DFT results

1. Ba2SnTiO6 in P4/mmm, using the Pb2SnTiO6 cell parameters: PBEsol0 calculated smallest direct gap 4.242 eV
2. Sc3Ga2N5 in C2/m: PBE calculated smallest direct gap 1.548 eV
3. YLuAl2O6 in I-42m: revTPSS calculated smallest direct gap 3.831 eV
4. PbSnSeTe in R3m: GW (G₀W₀@PBE) calculated smallest direct gap 0.189 eV
5. orthorhombic perovskite LaTiNO2 in Imma: r²SCAN calculated smallest direct gap 1.302 eV
6. layered hexagonal AlN in P63/mmc: GW (G₀W₀@LDA) calculated smallest direct gap 4.819 eV [lab value: AlN (F-43m): smallest direct gap 5.93 eV (film, spectroscopic ellipsometry)]
7. ZrWO5 in I4mm, at 5 GPa: vdW-DF-cx calculated smallest direct gap 1.362 eV
8. BiVO4 in Cmmm: PBE+U calculated smallest direct gap 0.444 eV